DFT results

DFT-PBEsol run on BaV2O6 (barium metavanadate) (P2_1/c, No. 14), (0 1 0) facet, t_film = 5.3 Å finished: E_surf = 0.56 J/m^2
DFT (r2SCAN) run on Cu6 Pt1(10-11) slab (R-3, No. 148), t_film = 12.9 Å finished: E_surf = 1.82 J/m^2
r2SCAN+D4 run on B1 C3 K2 N3 (Fdd2, No. 43), S replacing N (S_N) (4-fold site), 1 of 12 replaced finished: net spin magnetic moment per cell = 1 Bohr magnetons, maximum site-projected spin moment = 0.320 Bohr magnetons
r2SCAN+rVV10 run on Co2 Fe1 Ti3 (P4/mmm, No. 123) (remark: doubtful) finished: density of electronic states g(E) within roughly 0.4 eV on either side of the Fermi level = 0.548 states/eV per atom, spin polarisation in the vicinity of the Fermi level = 51.39 %, maximum site-projected spin moment = 1.463 Bohr magnetons
hybrid DFT (HSE06) run on Ga3 In2 N5 (I-4m2, No. 119), O replacing N (O_N) (site 2 of 3), 1 of 25 replaced finished: theoretical widest gap in the density of states around EF = 1.334 eV, theoretical HOMO-LUMO energy gap ΔEHL = 0.000 eV [measured: Ga3 In2 N5 (alloy, P63mc): band gap = 2.05 eV (film, optical transmission)]
PET-OMAD-S (machine-learned potential) run on Au1 Ba5 Rh2 (Fmmm, No. 69), neutral vacancy on the Rh sublattice (V_Rh) (site 2 of 2), pure-element reservoirs, 32-atom supercell finished: formation enthalpy = 0.57 eV
PET-OMat-S (machine-learned potential) run on HfNiGe (P63mc) finished: average volume per atom = 15.7 Å^3/atom
DFT (r2SCAN) run on Ag1 In3(11-20) slab (P-6m2, No. 187), t_film = 8.1 Å finished: theoretical energy band gap = 0.00 eV
HSEsol run on Pd2B (Pnnm), (010) surface, 10.2 Å film finished: theoretical energy band gap = 0.00 eV
DFT-PBEsol run on Al2 Ca1 Pd3 (P6/mmm, No. 191) finished: theoretical energy band gap = 0.00 eV
r2SCAN+rVV10 run on Ni2B (dinickel boride) (Pnma, No. 62), neutral vacancy on the Ni sublattice (V_Ni) (15-fold site), 24-atom supercell, Ni-rich conditions (remark: doubtful: it includes the strain energy of another functional's geometry) finished: formation enthalpy = 1.72 eV
SevenNet-0 (machine-learned potential) run on As1 Sc1 Zr2 (Cmcm, No. 63), Si replacing As (Si_As), 1 of 6 replaced finished: substitution energy E_sub = 0.58 eV